DFT results

Ru3In2Sb5 (I-43m), (110) surface
functional: r2SCAN+rVV10
surface energy per unit area: 1.33 J/m²

NaMg2Bi2 (#12)
functional: LDA
ΔHf: -0.30 eV per atom

Sr8Be2GeSi5B4O28 (#81)
functional: r²SCAN
clamped-ion dielectric permittivity ε(∞): 2.94
frequency of the lowest Γ-point optical mode: 86 cm^-1
max. Gamma-point phonon frequency (incl. LO/TO splitting): 1325 cm^-1

Gd2Ge2O7 (#1)
functional: r²SCAN
B0: 121 GPa

CrNbO4 (#60), (110) slab
functional: r2SCAN+U
surface energy per unit area: 1.41 J/m²

Ge4Se (#71)
functional: HSE06
magnetization M: 0.00 Bohr magnetons per atom

PdIBr (#92)
functional: r²SCAN
shear modulus: 9 GPa
Young modulus: 20 GPa

SnGe3Se4 (#160), temperature: 900, bands: hse06, carriers: electrons, doping: 19
functional: phonons at Γ and the response to a field (r2SCAN+rVV10)
total (electronic + ionic) dielectric constant passed to AMSET: 70.0
effective polar optical phonon energy: 21 meV

CaAgI3 (#148)
functional: r²SCAN
B0: 11 GPa

MgCd2ZnO4 (#74)
functional: HSE06
calculated bandgap: 1.92 eV

Cu13Al2SnS16 (#25)
functional: r²SCAN
shear modulus: 27 GPa
Young modulus: 74 GPa

Y2MoO6 (#13)
functional: r2SCAN+U
magnetization M: 0.00 Bohr magnetons per atom

Ge2Te3 (#194), spin-orbit: if heavy
functional: Eliashberg theory (on r2SCAN's linear response, with PBEsol's spin-orbit correction)
r2SCAN superconducting coherence length in the clean limit, including any spin-orbit correction: 848 nm
λep⟨(ħω)²⟩ in r²SCAN, including any correction for spin–orbit coupling: 61 meV²

LiNbTe2 (#194)
functional: r²SCAN
volume: 23.0 Å3/atom

CuO (#2), gap: own, wavelength: 589, thickness: 30
functional: r2SCAN+U with independent particles and r2SCAN+U's gap
variation of the optical absorption onset with polarisation: 0.09 eV
absorption coefficient at 589 nm: 17.49 per μm
maximum theoretical power conversion efficiency (PCE) of a solar absorber layer 30 nm thick: 15.2 %
high-frequency dielectric constant ε∞ in the independent-particle approximation: 7.49
measured: CuO (C2/c): electronic permittivity 6.45 (polycrystal, ellipsometry)

BaCaLa2O2F6 (#99)
functional: r²SCAN
average sound velocity vm: 3.11 km s⁻¹
highest acoustic velocity v_max over all propagation directions: 5.70 km s⁻¹
speed of the slowest acoustic mode in its slowest direction: 2.45 km s⁻¹
Zac (polycrystalline): 27.2 MRayl
minimum lattice thermal conductivity at 300 K (Cahill model): 0.85 W/m-K

NaBiTeSe (#160)
functional: HSE06+D3
ΔHf: -0.73 eV per atom

YZr2N3 (P4/mmm)
functional: r²SCAN
shear modulus: 150 GPa
Young modulus: 367 GPa

Fe2Ge3 (#116)
functional: r²SCAN
volume: 14.0 Å3/atom

FeCo2B3 (Cmcm)
functional: r²SCAN
ΔHf: -0.24 eV per atom

Te5S (#5)
functional: r2SCAN+rVV10
shear modulus: 14 GPa
Young modulus: 35 GPa

Cs2Te2Se (#9)
functional: GGA-PBEsol
ρ_calc: 4.99 g/cm^3
ΔE vs. competing phases: 9 meV per atom

SnAs2 (#12), temperature: 300
functional: Boltzmann equation in PET-MAD, on a structure that the potential relaxed and DFT didn't
coherence fraction κC/κL at 300 K (MLIP, BTE): 0.32 %
τ_4ph⁻¹/τ_tot⁻¹ for heat-carrying phonons at T = 300 K (machine-learned potential, Boltzmann equation): 12.4 %
phonon mean free path at 50% cumulative lattice thermal conductivity at 300 K (BTE, machine-learning potential): 94.4 nm
BTE-calculated a-axis lattice thermal conductivity κL at T = 300 K using a machine learning potential (MLP): 9.06 W/m-K
κph,b (300 K, MLIP + BTE): 25.34 W/m-K
κL along c at 300 K (MLIP-BTE): 4.69 W/m-K

LiNbO3-type FeScO3 (#161)
functional: r2SCAN+U, with HSE06's ε∞
low-frequency dielectric constant: 20.3

Na3PaO4 (#13)
functional: r2SCAN+rVV10
magnetization M: 0.00 Bohr magnetons per atom

Ra3Sc2IrO9 (#164)
functional: r²SCAN
ΔHf: -2.76 eV per atom

TiNb2Mo (#216), spin-orbit: if heavy
functional: anisotropic Eliashberg theory in r2SCAN
anisotropic Migdal–Eliashberg critical temperature Tc (r²SCAN, SOC-corrected where applicable): 17.7 K

BeSiS3 (#20)
functional: r2SCAN+rVV10
volume: 18.0 Å3/atom

HfN (#194), spin-orbit: if heavy
functional: the Boltzmann equation for a metal (on r2SCAN's electron-phonon coupling, with PBEsol's spin-orbit correction)
electron-phonon resistivity ρe-ph at T = 300 K: 32.64 uOhm cm
r2SCAN electron-phonon resistivity at 300 K in the lowest-resistivity direction, including any SOC correction: 20.51 uOhm cm
ratio of worst-direction to best-direction resistivity in r2SCAN, after any SOC correction: 2.26
r2SCAN electron mean free path at 300 K, including any spin-orbit correction: 15.3 nm
τ_Drude (300 K, r2SCAN, SOC-corrected where applicable): 24.2 fs
electrical resistivity of a square nanowire 8 nm wide at 300 K (r2SCAN, with any SOC correction): 39.4 uOhm cm
measured: HfN (Fm-3m): resistivity 33 μΩ cm (295 K, handbook value)

wurtzite HgS (P63mc)
functional: r2SCAN+rVV10
ρ_calc: 7.54 g/cm^3
ΔE vs. competing phases: 44 meV per atom
cohesion energy: 2.11 eV per atom
measured: HgS (phase not stated): cohesive energy 2.04 eV per atom (298 K); HgS (red, P3121): density 8.09 g/cm³ (298 K)

Tl3AsSe3 (R3m)
functional: r2SCAN+rVV10
ΔHf: -0.37 eV per atom

Li2NiGeO4 (P2/c)
functional: r²SCAN
magnetization M: 0.00 Bohr magnetons per atom